First-principles data

cobalt aluminum boride (Co<sub>3</sub>Al<sub>2</sub>B<sub>2</sub>) [No. 65] by DFT-PBEsol → V/N 9.6 A^3/atom
Sr<sub>12</sub>Bi<sub>12</sub>O<sub>36</sub>S [No. 1], no spin by DFT (r2SCAN) → V/N 16.4 A^3/atom
Ni<sub>5</sub>InAl<sub>4</sub> intermetallic [No. 123] by DFT (r2SCAN) → V/N 12.4 A^3/atom
potassium tin selenide (K<sub>2</sub>SnSe<sub>3</sub>) [No. 2] by hybrid DFT (HSE06) → V/N 34.9 A^3/atom
Cd5Te4S [Imm2] by r2SCAN+rVV10 → V/N 32.4 A^3/atom
BaGe3 [P63/mmc] by DFT (r2SCAN) → V/N 26.1 A^3/atom
monoclinic TaBiBa<sub>2</sub>O<sub>6</sub> by r2SCAN+rVV10 → V/N 15.6 A^3/atom
K$_2$TiSi$_3$O$_9$ [R3] by DFT (r2SCAN) → V/N 14.4 A^3/atom; vs experiment: volume = 14.32 Å³/atom (diffraction)
HfZrO4 [P21] by DFT (r2SCAN) → V/N 11.3 A^3/atom
BN [No. 42] by r2SCAN+D4 → V/N 9.0 A^3/atom; vs experiment: BN (F-43m): volume = 5.91 Å³/atom (diffraction)
magnesium tantalum oxide (Mg<sub>3</sub>Ta<sub>2</sub>O<sub>8</sub>) [No. 166] by DFT (r2SCAN) → V/N 12.0 A^3/atom
Dy4Cd [I4/mmm] by DFT-PBEsol → V/N 27.7 A^3/atom
CoLu<sub>8</sub>Ge<sub>3</sub>O<sub>20</sub> [No. 1] by HSEsol → V/N 13.2 A^3/atom
Bi8In3Nb4WO28 [P1] by DFT (r2SCAN) → V/N 14.3 A^3/atom
uranium hafnium nitride (UHf<sub>2</sub>N<sub>4</sub>) [No. 63] by DFT (r2SCAN) → V/N 12.6 A^3/atom
magnesium gallium aluminum nitride (Mg<sub>24</sub>GaAl<sub>15</sub>N<sub>32</sub>) [No. 1] by r2SCANh → V/N 10.7 A^3/atom
chalcopyrite ZnSiP<sub>2</sub> by DFT (r2SCAN) → V/N 18.9 A^3/atom
NiS<sub>2</sub>C<sub>2</sub>N<sub>2</sub> [No. 12] by r2SCAN+rVV10 → V/N 15.6 A^3/atom; vs experiment: volume = 15.96 Å³/atom (2 K, diffraction)
iron aluminum silicide (Fe<sub>3</sub>Al<sub>2</sub>Si<sub>3</sub>) [No. 2] by DFT-PBEsol → V/N 11.9 A^3/atom; vs experiment: volume = 12.54 Å³/atom (293 K, diffraction)
Al4SnC4 [P63mc] by DFT (r2SCAN) → V/N 12.5 A^3/atom
lanthanum nickel phosphide (La<sub>2</sub>NiP) [No. 63] by DFT (r2SCAN) → V/N 26.4 A^3/atom
Sn<sub>8</sub>Zn<sub>4</sub>Cd<sub>3</sub>VSb<sub>16</sub> [No. 1] by r2SCAN+rVV10 → V/N 32.5 A^3/atom
OsCePN [No. 129] by DFT (r2SCAN) → V/N 16.5 A^3/atom
In<sub>2</sub>TeO<sub>6</sub> [No. 136] by DFT (r2SCAN) → V/N 12.4 A^3/atom
lutetium scandium vanadium oxide (Lu<sub>15</sub>ScV<sub>16</sub>O<sub>64</sub>) [No. 119] by DFT (r2SCAN) → V/N 12.7 A^3/atom
Zr<sub>8</sub>GeSi<sub>7</sub> [No. 2] by DFT (r2SCAN) → V/N 17.8 A^3/atom
Pt7Cu [Fm-3m] by DFT (r2SCAN) → V/N 14.9 A^3/atom; vs experiment: volume = 14.77 Å³/atom (diffraction)
ZrCrMn [Pm] by DFT (r2SCAN) → V/N 16.6 A^3/atom
mercury cadmium zinc telluride (Hg<sub>2</sub>Cd<sub>2</sub>ZnTe<sub>5</sub>) [No. 5] by DFT (r2SCAN) → V/N 33.9 A^3/atom
Pr<sub>4</sub>PdHg intermetallic [No. 216] by r2SCAN+rVV10 → V/N 29.2 A^3/atom
nickel iron sulfide (NiFeS<sub>4</sub>) [No. 14] by DFT (r2SCAN) → V/N 14.2 A^3/atom
gallium tin telluride (Ga<sub>2</sub>SnTe) [No. 122] by HSEsol → V/N 29.1 A^3/atom